formula; space group; system; method; remark; result; experiment
NbC; P63/mmc; (11-20) surface, 7.8 Å film; PBEsol; -; "mean distance to the nearest neighbour 2.139 Å; distance between the film's outermost nuclei 6.194 Å; shortest distance between two atoms 2.085 Å"; -
monoclinic TaPO; P2₁/c; -; PBE; -; lowest optical phonon at the zone centre (negative if imaginary) 82.26 cm⁻¹; -
Ge2SSe; P21/m; sheet, 3 layers; r2SCAN; -; electron affinity 3.57 eV; -
monoclinic HfVSe₄; C2/m; two-dimensional crystal, 1L nanosheet; PBE+D3(BJ); -; "mean distance to the nearest neighbour 2.556 Å; height between the outermost atoms 3.245 Å; lattice constant a 3.535 Å; lattice constant b 6.138 Å"; -
tetragonal RhCuAl₄(100) slab; I422; 6.0-Å-thick slab; PBEsol; -; density of states within about 0.2 eV of the Fermi level 0.634 states/eV per atom; -
Cr₂I₃Br₃; -; two-dimensional crystal; r2SCAN; -; calculated band gap 1.60 eV; -
hexagonal lutetium monotelluride; P6₃/mmc; -; PBEsol; -; volume 26.5 Å³ per atom; LuTe (Fm-3m): volume = 26.48 Å³/atom (diffraction)
tetragonal Li₂MnCoAs₂(001) slab; P-4m2; 18.7-Å-thick slab; r2SCAN; -; magnetic moment 0.83 μB per atom; -
stishovite (silicon dioxide); P4₂/mnm; point defect V_Si[0], supercell of 24 atoms; PBE; doubtful: the moment doesn't fit the electron count, so bands are partly filled on this k-mesh; "net spin moment of the cell 3.489 μB; largest spin moment on one atom 0.541 μB"; -
monoclinic WMoGe₂Si₂(010) slab; Cm; 6.6-Å-thick slab; PBE; -; surface energy 2.26 J/m²; -
orthorhombic CoNiSi₂(010) slab; Pmc2₁; 17.5-Å-thick slab; PBE; -; density of states within about 0.2 eV of the Fermi level 0.428 states/eV per atom; -
hexagonal ScInO₃; P6₃/mmc; point defect Sc_In[0], relative to the pure elements, supercell of 30 atoms; PBEsol; doubtful: it includes the strain energy of another functional's geometry; formation energy -4.65 eV; -
orthorhombic TaWSi₄(010) slab; Cmmm; 11.9-Å-thick slab; PBEsol; -; "mean distance to the nearest neighbour 2.560 Å; distance between the film's outermost nuclei 10.36 Å; shortest distance between two atoms 2.535 Å"; -
trigonal strontium cerate; P3m1; -; PBE+D3(BJ); doubtful: it includes the strain energy of another functional's geometry; formation energy -3.15 eV per atom; SrCeO3 (Pnma): formation enthalpy = -1687 kJ/mol (298.15 K, solution calorimetry in HCl + KI)
tetragonal V₂CoNiSi₂; P-4m2; point defect Si_Ni[0], supercell of 24 atoms; PBE; -; "density of states within about 0.4 eV of the Fermi level 0.765 states/eV per atom; spin polarisation near the Fermi level 1.15 %; net spin moment of the cell 2.441 μB; largest spin moment on one atom 0.463 μB"; -
monoclinic lithium tellurite; C2/c; -; GLLB-SC; -; calculated smallest direct gap 5.540 eV; -
tetragonal gallium antimonide(100) slab; I-4m2; 16.3-Å-thick slab; LDA; -; work function 4.42 eV; GaSb (F-43m): work function = 4 eV (single crystal, (100) face, p-type)
cubic zinc phosphide; Ia-3; -; PET-OMAD-S (machine-learned potential); -; formation energy -0.15 eV per atom; Zn3P2 (tetragonal, P42/nmc): formation enthalpy = -159 kJ/mol, or -0.3296 eV/atom (298 K)
ScInN2; R-3m; neutral Sc vacancy, under +2% of biaxial strain in the (0001) plane ({111} on the underlying cubic axes), 28-atom cell, from the pure elements; PBE; -; formation energy 8.42 eV; -
nickel germanide; -; (010)-oriented film, ≈10 Å thick, Ni → Pt substitution at the outermost Ni sites; LDA; -; work function 5.15 eV; -
alpha-SnSe; Pnma; sheet, 1 layer; LDA; -; calculated band gap 0.87 eV; SnSe (alpha phase, Pnma): band gap = 1.4 eV (few layers, film, 6 layers, 4.2 K, scanning tunneling spectroscopy)
TaNb; -; (100)-oriented film, t_film ≈ 10 Å, surface ∥ parent {100}_cubic, outermost Nb → Ti; PBEsol; -; "mean distance to the nearest neighbour 2.758 Å; height between the outermost atoms 7.881 Å; distance from a replaced site to the nearest atom of the rest of the film 2.748 Å"; -
anti-CdCl2-type caesium oxide(11-20) slab; -; 6.2-Å-thick slab; PBEsol; -; electron affinity 1.55 eV; Cs2O (R-3m): electron affinity = 0.6 eV
monoclinic Pb₃ZrTi₂O₉; Pm; point defect V_Pb[0] (6-fold site), relative to the pure elements, supercell of 30 atoms; r2SCAN; -; formation energy 4.20 eV; -
tetragonal MgCdGe₂As₄; I-4; -; PBEsol; -; bulk modulus 60 GPa; -
reidite (zirconium orthosilicate); -; -; PBE; -; "lattice constant a 4.769 Å; lattice constant c 10.62 Å; density 5.043 g/cm³; mean distance to the nearest neighbour 1.746 Å; shortest distance between two atoms 1.663 Å"; a = 4.712 Å (scheelite), density = 5.16 g/cm³ (reidite, scheelite type)
Li2AgIn; F-43m; neutral Li vacancy (next to 4 In and 4 Li), 32-atom cell; r2SCAN; -; "mean outward shift of the defect site's first shell of neighbours -0.122 Å; largest shift of a host atom 0.157 Å"; -
orthorhombic molybdenum disilicide; Fmmm; with +0.75% equibiaxial strain applied parallel to (110); PBEsol; -; density of states within about 0.4 eV of the Fermi level 0.135 states/eV per atom; -
LiAlO2; Pna21; -; PBEsol; -; electron effective mass 0.46 electron masses; -
monoclinic PtSSe; P2₁/m; two-dimensional crystal, 1L nanosheet; PBE+D3(BJ); -; cleavage energy 0.60 J/m²; -
rhombohedral SiGe; R-3m; point defect Sn_Ge (next to 4 Ge), 1/16 substitution; MS2; doubtful: it includes the strain energy of another functional's geometry; substitution energy 0.50 eV; -
orthorhombic LaMnSi₂; Cmcm; point defect Mnᵢ[0], relative to the pure elements, supercell of 32 atoms; PET-OMat-S (machine-learned potential); -; formation energy 1.71 eV; -